Compound	Symmetry	System	Theory	Remark	Result	experiment
In₃GaSe₂S₂	P3m1, #156	-	PBE+D3(BJ)	-	cell volume per atom 26.5 Å³ per atom	-
CoAuSe4	P21/c	(010) surface, 9.0 Å film	RPBE	-	calculated band gap Eg 0.00 eV	-
AgPb₄O₄Cl	P4/n, #85	sheet, 2 layers	rev-vdW-DF2	-	mean nearest-neighbor separation 2.306 Å; vertical height h between the lowest and highest atoms 12.15 Å; avg. interlayer spacing 6.287 Å	-
GaAlSb2	P-4m2	Bi substituting for Sb, 1 in 16	RPBE	-	calculated largest spacing between adjacent energy levels near the Fermi level 0.619 eV; calculated ε(lowest unoccupied) − ε(highest occupied) 0.619 eV	-
ordered ZnS₀.₅Se₀.₅ (112̄0)	R3m, #160	5.8 Å film	PBE	-	electron affinity χ 3.60 eV	-
Al₂GaN₃	P3m1, #156	Cd_{Al} (site 1 of 4), 1 in 16	SevenNet-l3i5 (machine-learned potential)	-	substitution energy E_sub 5.49 eV	-
YScInN3	-	(110) film, about 10 Å thick, with La for the outermost Y	PBE	-	electron affinity χ 2.42 eV	-
Rh₂Sn (010)	Pnma, #62	8.4 Å film	PBEsol	-	workfunction 4.65 eV	-
titanium tetrabromide (TiBr₄)	C2/c, #15	-	r2SCAN+D3(BJ)	-	effective mass of electrons 4.25 m0	-
TiNb₅W₂C₄	Pm, #6	-	PBEsol	-	N(E) within ~0.4 eV of EF 0.431 states/eV per atom	-
ordered Hf₀.₅Ti₀.₅Si	Pmn2₁, #31	Ge_{Si} (next to 3 Hf, 2 Si and 4 Ti), 1 in 16	r²SCAN	-	a 3.704 Å; cell length b 6.698 Å; c 5.132 Å; mean distance between the dopant and its 9 nearest neighbours 2.662 Å; relative change in volume per atom 0.454 %	-
CaGaAl2As	P3m1	-	PBE	-	a 4.229 Å; c 7.240 Å; density ρ 3.534 g cm⁻³; mean nearest-neighbor separation 2.655 Å; smallest interatomic separation 2.537 Å	-
ordered Mg₀.₅Zn₀.₅O (112̄0)	P3m1, #156	8.2 Å film	PBEsol	-	calculated Eg^dir 1.959 eV	Mg0.5Zn0.5O (alloy, P63mc): band gap = 4.5 eV (film)
rubidium hexafluorohafnate (Rb₂HfF₆)	P3̄m1, #164	-	PBE	-	cell volume per atom 18.4 Å³ per atom	volume = 17.43 Å³/atom (diffraction)
rock-salt magnesium sulfide (001)	Fm3̄m, #225	13.1 Å film	PBEsol	-	valence band maximum below the vacuum level 5.55 eV	-
L12 AlFe3	Pm-3m	(111) surface, 6.2 Å film	PBE	-	N(E) within ~0.2 eV of EF 1.174 states/eV per atom; largest atomic spin magnetic moment 2.225 Bohr magnetons	-
Mn₂HgS₃ (100)	Imm2, #44	4.1 Å film	PBE	-	largest atomic spin magnetic moment 4.193 Bohr magnetons	-
dhcp palladium (0001)	P6₃/mmc, #194	4.5 Å film	LDA+SOC	-	N(E) within ~0.2 eV of EF 2.269 states/eV per atom	-
tetragonal tungsten disilicide	-	As_{Si}, 1 in 18	r²SCAN	doubtful: it includes the strain energy of another functional's geometry	substitution energy E_sub 1.40 eV	-
Hf₃S₂Se₂Te₂	-	V_{S}× in a sheet, 27-atom cell	PBEsol	-	vertical height h between the lowest and highest atoms 3.919 Å; average displacement of first-nearest-neighbor atoms away from the defect site 0.356 Å; largest displacement magnitude among host-lattice atoms 0.387 Å	-
W₂Mo₃S₃Se₇	Cm, #8	-	optB88-vdW	-	calculated largest spacing between adjacent energy levels near the Fermi level 0.903 eV; calculated ε(lowest unoccupied) − ε(highest occupied) 0.903 eV	-
EuCd₂As₂ (0001)	P3̄m1, #164	21.3 Å film	PBEsol	-	surface energy 0.54 J/m²	-
tantalum pentoxide (Ta₂O₅)	Pbam, #55	As_{O} (site 1 of 3), 1 in 20	MACE-MPA-0 (machine-learned potential)	-	substitution energy E_sub 5.48 eV	-
zinc-blende aluminum phosphide (110)	F4̄3m, #216	17.4 Å film	PBEsol	-	surface energy 1.00 J/m²	-